{"compound": "C4H12N2O13Si6", "space_group": "C2/c", "method": "r2SCAN+rVV10", "rate of change of the band gap with pressure [meV/GPa]": 68.2, "calculated derivative of the band gap with respect to ln V [eV]": -1.63, "calculated volume deformation potential of the minimum direct band gap [eV]": -2.30, "bulk modulus B [GPa]": 23.9}
{"compound": "BaAg2Te2", "space_group": "Pnma", "method": "r2SCAN+rVV10", "rate of change of the band gap with pressure [meV/GPa]": 14.3, "calculated derivative of the band gap with respect to ln V [eV]": -0.66, "calculated volume deformation potential of the minimum direct band gap [eV]": -0.66, "bulk modulus B [GPa]": 46.0}
{"compound": "triclinic C₂₀H₁₇NO₈S₂", "space_group": "P1", "method": "r2SCAN+rVV10", "rate of change of the band gap with pressure [meV/GPa]": -214, "calculated derivative of the band gap with respect to ln V [eV]": 2.15, "calculated volume deformation potential of the minimum direct band gap [eV]": 1.84, "bulk modulus B [GPa]": 10.1}
{"compound": "rhombohedral SbAsTeSe₂", "space_group": "R3m", "method": "r2SCAN+rVV10", "rate of change of the band gap with pressure [meV/GPa]": -149, "calculated derivative of the band gap with respect to ln V [eV]": 4.86, "calculated volume deformation potential of the minimum direct band gap [eV]": 4.86, "bulk modulus B [GPa]": 32.5}
{"compound": "beta-HfB₂O₅", "method": "DFT (r2SCAN)", "rate of change of the band gap with pressure [meV/GPa]": 6.7, "calculated derivative of the band gap with respect to ln V [eV]": -1.60, "calculated volume deformation potential of the minimum direct band gap [eV]": -2.01, "bulk modulus B [GPa]": 237, "expt.": "bulk modulus = 223 GPa (single crystal, synchrotron single-crystal X-ray diffraction in a diamond anvil cell)"}
{"compound": "monoclinic Bi₂FeTiO₆", "space_group": "Pm", "method": "r2SCAN+U", "rate of change of the band gap with pressure [meV/GPa]": -59.2, "calculated derivative of the band gap with respect to ln V [eV]": 3.59, "calculated volume deformation potential of the minimum direct band gap [eV]": 3.59, "logarithmic derivative of the magnetic moment with respect to volume": 0.01, "bulk modulus B [GPa]": 60.5}
{"compound": "monoclinic C₁₀H₁₄O₃", "space_group": "P2₁", "method": "r2SCAN+rVV10", "rate of change of the band gap with pressure [meV/GPa]": -96.4, "calculated derivative of the band gap with respect to ln V [eV]": 1.14, "calculated volume deformation potential of the minimum direct band gap [eV]": 1.14, "bulk modulus B [GPa]": 11.8}
{"compound": "rhombohedral Mg₂AlCr₃S₈", "space_group": "R3̄m", "method": "DFT (r2SCAN)", "rate of change of the band gap with pressure [meV/GPa]": 8.5, "calculated derivative of the band gap with respect to ln V [eV]": -0.75, "calculated volume deformation potential of the minimum direct band gap [eV]": -0.48, "logarithmic derivative of the magnetic moment with respect to volume": 0.36, "bulk modulus B [GPa]": 88.0}
{"compound": "triclinic C₇H₆BFO₂", "space_group": "P1̄", "method": "r2SCAN+rVV10", "rate of change of the band gap with pressure [meV/GPa]": -188, "calculated derivative of the band gap with respect to ln V [eV]": 2.20, "calculated volume deformation potential of the minimum direct band gap [eV]": 0.71, "bulk modulus B [GPa]": 11.7}
{"compound": "Ba3Ga2Sb4", "space_group": "C2/c", "method": "r2SCAN+rVV10", "rate of change of the band gap with pressure [meV/GPa]": -16.2, "calculated derivative of the band gap with respect to ln V [eV]": 0.56, "calculated volume deformation potential of the minimum direct band gap [eV]": 0.34, "bulk modulus B [GPa]": 34.7}
{"compound": "cubic perovskite RbMgF₃", "method": "DFT (r2SCAN)", "rate of change of the band gap with pressure [meV/GPa]": 112, "calculated derivative of the band gap with respect to ln V [eV]": -8.58, "calculated volume deformation potential of the minimum direct band gap [eV]": -8.13, "bulk modulus B [GPa]": 76.6}
{"compound": "triclinic Ni₂InGeO₆", "space_group": "P1", "method": "r2SCAN+U", "rate of change of the band gap with pressure [meV/GPa]": 1.3, "calculated derivative of the band gap with respect to ln V [eV]": -0.27, "calculated volume deformation potential of the minimum direct band gap [eV]": -0.58, "logarithmic derivative of the magnetic moment with respect to volume": 0.57, "bulk modulus B [GPa]": 199}
{"compound": "monoclinic CuAuSeS₃", "space_group": "P2₁/m", "method": "DFT (r2SCAN)", "rate of change of the band gap with pressure [meV/GPa]": -16.4, "calculated derivative of the band gap with respect to ln V [eV]": 0.59, "calculated volume deformation potential of the minimum direct band gap [eV]": -0.18, "bulk modulus B [GPa]": 36.0}
{"compound": "monoclinic C₁₄H₈MnN₈", "space_group": "C2/c", "method": "r2SCAN+rVV10", "rate of change of the band gap with pressure [meV/GPa]": -102, "calculated derivative of the band gap with respect to ln V [eV]": 1.22, "calculated volume deformation potential of the minimum direct band gap [eV]": 1.20, "logarithmic derivative of the magnetic moment with respect to volume": -0.02, "bulk modulus B [GPa]": 12.0}
{"compound": "trigonal AgZnAlF₆", "space_group": "P3̄1c", "method": "DFT (r2SCAN)", "rate of change of the band gap with pressure [meV/GPa]": -53.0, "calculated derivative of the band gap with respect to ln V [eV]": 2.74, "calculated volume deformation potential of the minimum direct band gap [eV]": 2.74, "bulk modulus B [GPa]": 51.6}
{"compound": "monoclinic AuScAs₂O₇", "space_group": "C2", "method": "DFT (r2SCAN)", "rate of change of the band gap with pressure [meV/GPa]": 4.3, "calculated derivative of the band gap with respect to ln V [eV]": -0.39, "bulk modulus B [GPa]": 90.3}
{"compound": "half-Heusler LiZnN", "method": "DFT (r2SCAN)", "rate of change of the band gap with pressure [meV/GPa]": 35.9, "calculated derivative of the band gap with respect to ln V [eV]": -4.61, "calculated volume deformation potential of the minimum direct band gap [eV]": -4.61, "bulk modulus B [GPa]": 129}
{"compound": "trigonal YCoTeO₆", "space_group": "P3̄1c", "method": "r2SCAN+U", "rate of change of the band gap with pressure [meV/GPa]": 15.4, "calculated derivative of the band gap with respect to ln V [eV]": -2.58, "calculated volume deformation potential of the minimum direct band gap [eV]": -2.68, "bulk modulus B [GPa]": 167}
{"compound": "β-BiB₃O₆", "space_group": "P2₁/c", "method": "DFT (r2SCAN)", "rate of change of the band gap with pressure [meV/GPa]": 43.9, "calculated derivative of the band gap with respect to ln V [eV]": -4.20, "calculated volume deformation potential of the minimum direct band gap [eV]": -5.30, "bulk modulus B [GPa]": 95.6, "expt.": "BiB3O6 (C2): bulk modulus = 38 GPa (high-pressure powder XRD)"}
{"compound": "monoclinic C₁₄H₁₂CdN₄OS₂", "space_group": "C2/c", "method": "r2SCAN+rVV10", "rate of change of the band gap with pressure [meV/GPa]": -83.7, "calculated derivative of the band gap with respect to ln V [eV]": 1.47, "calculated volume deformation potential of the minimum direct band gap [eV]": 1.47, "bulk modulus B [GPa]": 17.6}
{"compound": "monoclinic Ge(SO₄)₂", "space_group": "C2/m", "method": "r2SCAN+rVV10", "rate of change of the band gap with pressure [meV/GPa]": -0.7, "calculated derivative of the band gap with respect to ln V [eV]": 0.01, "calculated volume deformation potential of the minimum direct band gap [eV]": 0.22, "bulk modulus B [GPa]": 16.9}
{"compound": "monoclinic La₂BiO₅", "space_group": "C2", "method": "DFT (r2SCAN)", "rate of change of the band gap with pressure [meV/GPa]": 22.6, "calculated derivative of the band gap with respect to ln V [eV]": -2.07, "calculated volume deformation potential of the minimum direct band gap [eV]": -3.10, "bulk modulus B [GPa]": 91.6}
{"compound": "orthorhombic Cs₇Au₅O₂", "space_group": "Immm", "method": "DFT (r2SCAN)", "rate of change of the band gap with pressure [meV/GPa]": 42.0, "calculated derivative of the band gap with respect to ln V [eV]": -0.67, "calculated volume deformation potential of the minimum direct band gap [eV]": -0.72, "bulk modulus B [GPa]": 16.0}
{"compound": "monoclinic Zn₃(AsO₄)₂·8H₂O", "space_group": "C2/m", "method": "r2SCAN+rVV10", "rate of change of the band gap with pressure [meV/GPa]": 36.9, "calculated derivative of the band gap with respect to ln V [eV]": -1.74, "calculated volume deformation potential of the minimum direct band gap [eV]": -2.45, "bulk modulus B [GPa]": 47.1}